DFT results

When the wurtzite AlP(11-20) surface (7.7 Å thick layer) is calculated with HSE06@PBE, the CBM depth below vacuum is 3.71 eV.
We ran LDA on the GaIn2As3(1 0 0) surface (Imm2, #44) (8.4 Å thick layer) and found that its CBM depth below vacuum is 4.04 eV.
When the (11-20) surface of Al2NP (R3m) (3.4 Å film) is calculated with PBE+D3(BJ), the CBM depth below vacuum is 3.34 eV.
When an atomically thin sheet of LaOI (P4/nmm, #129) (1-layer slab) is calculated with revPBE+D3(BJ), the CBM depth below vacuum is 3.03 eV.
We ran HSE06 on the Mg3STe2(11-20) surface (P-3m1, #164) (8.0 Å thick layer) and found that its CBM depth below vacuum is 3.50 eV.
When the VNbO5(0 1 0) surface (Cm, #8) (7.4 Å thick layer) is calculated with PBEsol, the CBM depth below vacuum is 5.07 eV.
We ran PBEsol on an atomically thin sheet of PtHfSSe3 (Cm, #8) (2L) (remark: doubtful) and found that its CBM depth below vacuum is 4.87 eV.
When the Zn3MgS2Se2(11-20) surface (P3m1, #156) (6.0 Å thick layer) is calculated with PBEsol+D3(BJ), the CBM depth below vacuum is 3.39 eV.
We ran rVV10 on the (100) surface of Li2HfO3 (C2/m) (18.7 Å film) and found that its CBM depth below vacuum is 1.93 eV.
We ran LAK on the Na4SSe(1 0 1) surface (P4/mmm, #123) (3.8 Å thick layer) and found that its CBM depth below vacuum is 1.59 eV.
We ran MS2 on an atomically thin sheet of ReVSe2S2 (remark: doubtful) and found that its CBM depth below vacuum is 4.40 eV.
We ran PW91 on the α-quartz GeO2(0001) surface (13.4 Å thick layer) and found that its CBM depth below vacuum is 5.21 eV.
Experiment gives the (10-10) surface of ZnO (P63mc) an electron affinity of 4.6 eV ((10-10) face). When the ZnO(10-10) surface (11.4 Å thick layer) is calculated with r2SCAN, the CBM depth below vacuum is 4.58 eV.
When an atomically thin sheet of Sn2ZrSe5S is calculated with PBEsol, the CBM depth below vacuum is 5.58 eV.
In experiments on In2O3 (Ia-3), the electron affinity is 4.45 eV. When the corundum-type In2O3(10-11) surface (6.9 Å thick layer) is calculated with RPBE, the CBM depth below vacuum is 6.13 eV.
Experiment gives AuCs (Pm-3m) an electron affinity of 1.5 eV. When the CsCl-type AuCs(1 1 0) surface (9.3 Å thick layer) is calculated with PBE, the CBM depth below vacuum is 2.44 eV.